First-principles data

When MnFeNi6 (P4/mmm) (+2.4% equibiaxial strain in (110)) is calculated with DFT (PBEsol), the cell length a is 3.517 Å, the c is 7.174 Å, the theoretical density is 8.669 g/cm³, the mean nearest-neighbor separation is 2.440 Å, the shortest Ni nearest-neighbour distance is 2.440 Å and the maximum first-shell Ni–neighbour separation r_max is 2.534 Å.
We ran DFT (PBE) on Ta2NbN3 (Pmc2_1) and found that its cell length a is 2.922 Å, its cell parameter along the b axis is 9.063 Å, its c is 5.235 Å, its theoretical density is 11.90 g/cm³, its mean nearest-neighbor separation is 2.087 Å and its shortest N nearest-neighbour distance is 2.036 Å.
When LiScNbS4 (P2/m) is calculated with DFT (PBEsol), the cell length a is 6.083 Å, the cell parameter along the b axis is 3.471 Å, the c is 6.367 Å, the theoretical density is 3.520 g/cm³, the mean nearest-neighbor separation is 2.483 Å and the lattice angle β of the conventional cell is 106.6 deg.
We ran DFT (PBEsol) on LaYO3 (P3m1) (2.5 GPa) and found that its cell length a is 3.765 Å, its c is 5.845 Å, its theoretical density is 6.382 g/cm³, its mean nearest-neighbor separation is 2.298 Å, its shortest O nearest-neighbour distance is 2.194 Å and its maximum first-shell O–neighbour separation r_max is 3.063 Å.
We ran DFT (PBE) on La (Fm-3m) (8 GPa) (remark: doubtful) and found that its cell length a is 4.922 Å, its mean nearest-neighbor separation is 3.481 Å and its average La-site bond length (12 nearest neighbors) is 3.481 Å.
Measurements on PbTiO3 (P4mm) find a = 3.896, c = 4.144 Å (tetragonal perovskite, 298 K) and a density of 7.9 g/cm³ (single crystal). We ran DFT (PBEsol) on tetragonal PbTiO3 (P4mm) and found that its cell length a is 3.870 Å, its c is 4.195 Å, its theoretical density is 8.009 g/cm³ and its mean nearest-neighbor separation is 1.997 Å.
We ran DFT (PBEsol) on SnSiO4 (Cmmm) (-2% biaxial strain in the (001) plane) and found that its cell length a is 6.150 Å, its cell parameter along the b axis is 6.308 Å, its c is 2.999 Å, its theoretical density is 6.017 g/cm³, its mean nearest-neighbor separation is 1.823 Å and its shortest O nearest-neighbour distance is 1.726 Å.
In the lab, ThTi2O6 (C2/c) shows a = 10.799, b = 8.57, c = 5.192 Å (single crystal, single-crystal XRD, on the paper's own axes). In the lab, unstrained ThTi2O6 (α, C2/c) shows a density of 6.462 g/cm³ (single crystal, from lattice constants, X-ray). We ran r2SCAN meta-GGA on ThTi2O6 (C2/c) (under uniaxial strain of +1% in the [010] direction) and found that its cell length a is 10.80 Å, its cell parameter along the b axis is 8.680 Å, its c is 5.180 Å, its theoretical density is 6.406 g/cm³, its mean nearest-neighbor separation is 1.960 Å and its shortest Ti nearest-neighbour distance is 1.865 Å.
We ran DFT (PBE) on SnGe2SiO8 (Pmmm) (-0.75% equibiaxial strain in (001)) and found that its cell length a is 2.922 Å, its cell parameter along the b axis is 6.320 Å, its c is 6.442 Å, its theoretical density is 5.864 g/cm³, its mean nearest-neighbor separation is 1.880 Å and its shortest O nearest-neighbour distance is 1.829 Å.
Experiment gives MnS (Fm-3m) a density of 4.04 g/cm³ (293 K). When MnS (I-4m2) is calculated with DFT (PBE), the cell length a is 3.912 Å, the c is 5.378 Å, the theoretical density is 3.510 g/cm³ and the mean nearest-neighbor separation is 2.374 Å.
Experiment gives unstrained GdCo2Si2 (tetragonal ThCr2Si2 type, I4/mmm) a = 3.911, c = 9.803 Å (powder X-ray diffraction). When GdCo2Si2 (I4/mmm) (under uniaxial strain of +1.2% in the [001] direction) is calculated with DFT (PBE), the cell length a is 3.882 Å, the c is 9.927 Å, the theoretical density is 7.354 g/cm³, the mean nearest-neighbor separation is 2.430 Å, the shortest Gd nearest-neighbour distance is 3.031 Å and the maximum first-shell Gd–neighbour separation r_max is 3.151 Å.
When HfZr2Nb2N5 (R3m) (under uniaxial strain of -1% in the [0001] direction) is calculated with r2SCAN meta-GGA, the cell length a is 3.198 Å, the c is 38.56 Å, the theoretical density is 8.999 g/cm³, the mean nearest-neighbor separation is 2.235 Å, the shortest Zr nearest-neighbour distance is 2.246 Å and the maximum first-shell Zr–neighbour separation r_max is 2.309 Å.
In experiments on Fe2O3 (hexagonal, R-3c), the density is 5.25 g/cm³ (298 K). When Fe2O3 (R-3c) is calculated with DFT (PBEsol), the cell length a is 4.700 Å, the c is 13.21 Å, the theoretical density is 6.295 g/cm³ and the mean nearest-neighbor separation is 1.869 Å.
We ran DFT (PBEsol) on fluorite-type BiO2 and found that its cell length a is 5.439 Å, its theoretical density is 9.948 g/cm³ and its mean nearest-neighbor separation is 2.355 Å.
We ran DFT (PBE) on cubic PbVO3 (alternating spin-up and spin-down (001) planes) and found that its cell length a is 3.899 Å, its theoretical density is 8.577 g/cm³ and its mean nearest-neighbor separation is 2.107 Å.
We ran DFT (PBE) on Ti5Nb2C3N4 (R3m) and found that its cell length a is 3.060 Å, its c is 52.79 Å, its theoretical density is 6.018 g/cm³, its mean nearest-neighbor separation is 2.153 Å, its shortest N nearest-neighbour distance is 2.112 Å and its maximum first-shell N–neighbour separation r_max is 2.239 Å.